[r2SCAN+rVV10] trigonal Al3GaN3As in #156: V/N = 14 A^3/atom
[HSE06 hybrid DFT] rhombohedral PdV2N in #160: V/N = 11 A^3/atom
[HSE06 hybrid DFT] orthorhombic In2TlMn3Ti6 in #65: V/N = 16 A^3/atom
[DFT-LDA] trigonal SnCoCuAu in #156, at 10 GPa: V/N = 15 A^3/atom
[DFT (PBEsol)] stannite ZnCu2GeS4 in #121, -1.5% biaxial strain in the (001) plane: V/N = 18 A^3/atom
[DFT (PBEsol)] Rb2InBiI6 in R3, at 1 GPa: V/N = 43 A^3/atom
[PBEsol+D3(BJ)] Ga2AlP3 in P3m1: V/N = 20 A^3/atom
[r2SCAN meta-GGA] tetragonal ZrBaO3 in #140, +1.5% biaxial strain in the (001) plane (remark: doubtful): V/N = 15 A^3/atom [experiment: unstrained ZrBaO3 (Pm-3m): volume 14.73 Å³/atom (diffraction)]
[DFT-LDA] tetragonal Ga3La2Y in #123: V/N = 24 A^3/atom
[r2SCAN meta-GGA] tetragonal VLu2AsO8 in #119: V/N = 13 A^3/atom
[r2SCAN-L] orthorhombic Rh5Mo3 in #38: V/N = 15 A^3/atom
[HSE03+SOC] tetragonal CuSc2Mg in #123: V/N = 21 A^3/atom
[DFT (PBEsol)] orthorhombic PtRuW2 in #47: V/N = 15 A^3/atom
[DFT (PBEsol)] rhombohedral Al2GaBN4 in #160: V/N = 10 A^3/atom
[r2SCAN meta-GGA] In2Al2P3As in P-4m2: V/N = 24 A^3/atom
[PET-OMat-S (machine-learned potential)] cubic ZnIrBa2O6 in #225, -1% biaxial strain in the (001) plane (remark: not the ground state): V/N = 14 A^3/atom
[r2SCAN meta-GGA] La2RuTe in R-3m: V/N = 30 A^3/atom
[PET-MAD-S 1.6 (machine-learned potential)] monoclinic HgAu2SiSSe3 in #8: V/N = 25 A^3/atom
[DFT (PBEsol)] tetragonal Pt2TiZrCa in #119: V/N = 21 A^3/atom
[HSEsol] 3R-InAgO2, +1.2% uniaxial strain along [1-100]: V/N = 14 A^3/atom [experiment: unstrained InAgO2 (R-3m): volume 14.63 Å³/atom (diffraction)]
[HSE06 hybrid DFT] cubic Bi3Ga4Sb in #215: V/N = 31 A^3/atom
[r2SCAN meta-GGA] orthorhombic ZnMg2HgSeTe3 in #38: V/N = 31 A^3/atom
[HSE06 hybrid DFT] monoclinic CdAu2SiSeS2Te in #8: V/N = 25 A^3/atom
[r2SCAN+SOC] CaPd3Au2 in Cmmm: V/N = 19 A^3/atom
[rVV10] monoclinic La4AsPI4 in #12: V/N = 36 A^3/atom
[MS-PBEl] 3R-AlCuO2, +1% uniaxial strain along [0001]: V/N = 10 A^3/atom [experiment: unstrained AlCuO2 (R-3m): volume 10.04 Å³/atom (diffraction)]
[EAM (force field)] orthorhombic AlPt4Ti in #65, +3% biaxial strain in the (001) plane (remark: doubtful: it relaxed to a cell whose proportions differ from the given one's by over 8%): V/N = 16 A^3/atom
[rVV10] monoclinic Sb2O3 in #14, -3.6% biaxial strain in the (010) plane: V/N = 17 A^3/atom [experiment: unstrained Sb2O3 (Fd-3m): volume 17.10 Å³/atom (diffraction)]
[rev-vdW-DF2] hexagonal Zr2Hf in #191: V/N = 22 A^3/atom
[r2SCAN-L] InAl3P3Sb in Pmm2, -1.5% biaxial strain in the (001) plane: V/N = 23 A^3/atom
[MACE-MPA-0 (machine-learned potential)] tetragonal Ga3BN2P2 in #115: V/N = 14 A^3/atom
[DFT-LDA] orthorhombic CuW2 in #69: V/N = 14 A^3/atom